Computed values

| formula | symmetry | theory | remark | result | experimental value |
|---|---|---|---|---|---|
| As2 Fe2 Sr1 | I4/mmm, #139 | r2SCAN+D3 | the same as without the splitting, since it is a metal in r²SCAN+D3 | highest Γ-point phonon frequency including LO-TO splitting 264 cm-1 | - |
| LuRh2 Laves phase | - | rVV10 | - | formation energy from the elements -0.7 eV/atom | - |
| antifluorite Li2Te | - | PBE | - | computed energy band gap 2.5 eV | - |
| B4 Nd1 | P4/mbm, #127 | revPBE | - | unit cell dimension a 7.271 Å; lattice parameter c 4.141 Å | a = 7.22, c = 4.102 Å |
| Ga3 Sc5 | P63/mcm, #193 | BLYP | - | formation energy from the elements -0.5 eV/atom | formation enthalpy = -475 kJ/mol (give or take 0.021, by high-temperature direct synthesis calorimetry) |
| delafossite CuInO2 | R-3m, #166 | r2SCAN+rVV10 | - | highest Γ-point phonon frequency including LO-TO splitting 724 cm-1 | - |
| cubic perovskite KNiF3 | - | MS2 | - | polycrystalline shear modulus G 46.3 GPa; aggregate Young's modulus 118 GPa; aggregate Poisson's ratio 0.277; elastic stiffness constant C11 170 GPa; elastic stiffness constant C12 47.9 GPa; elastic stiffness constant C13 47.9 GPa | shear modulus = 45.6 GPa (perovskite, 298 K, Hill average of measured single-crystal constants, ultrasonic pulse), Poisson's ratio = 0.273 (cubic perovskite, 298 K, Hill average of measured single-crystal elastic constants, ultrasonic pulse) |
| galena (PbS) | Fm-3m | r2SCANh | - | unit cell dimension a 5.964 Å | a = 5.94 Å (295 K, synchrotron X-ray powder diffraction) |
| O2 Th1 | Fm-3m, #225 | PBE0 | - | elastic stiffness constant C33 384 GPa; elastic stiffness constant C44 79.1 GPa; elastic stiffness constant C66 79.1 GPa | C44 = 79.7 GPa (fluorite, single crystal, 300 K, ultrasonic pulse-echo) |
| As1 Rb3 S11 Ta2 | Cc, #9 | r2SCANh | - | V/N 27 Å^3/atom | volume = 25.67 Å³/atom (100 K, diffraction) |
| B1 LiH | - | r2SCAN | - | ε_s 13 | static permittivity = 12.9 (298 K, lithium-7 isotope) |
| rutile SnO2 | P42/mnm | r2SCAN | without LO-TO splitting | highest phonon wavenumber at q = 0 (without LO–TO splitting) 764 cm-1 | highest zone-centre phonon = 773 cm⁻¹ (rutile (cassiterite), Raman) |
| zinc-blende BP | F-43m, #216 | HSE06+D3 | - | polycrystalline shear modulus G 182 GPa; aggregate Young's modulus 409 GPa; aggregate Poisson's ratio 0.125; elastic stiffness constant C11 378 GPa; elastic stiffness constant C12 83.7 GPa; elastic stiffness constant C13 83.7 GPa | shear modulus = 136 GPa, Young's modulus = 324 GPa, Poisson's ratio = 0.19, C11 = 315 GPa (293 K), C12 = 100 GPa (293 K) |
| Be1 Br2 | Ibam, #72 | optB86b-vdW | - | unit cell dimension a 5.482 Å; b 10.379 Å; lattice parameter c 5.534 Å | a = 5.569, b = 10.405, c = 5.543 Å (diffraction, on the paper's own axes) |
| C15 HfV2 | - | PBE0 | - | elastic stiffness constant C33 226 GPa; elastic stiffness constant C44 62.3 GPa; elastic stiffness constant C66 81.0 GPa | C44 = 17 GPa (Laves C15, 200 K) |
| BiMg2VO6 | Pnma | B3LYP | - | ε_s 12 | - |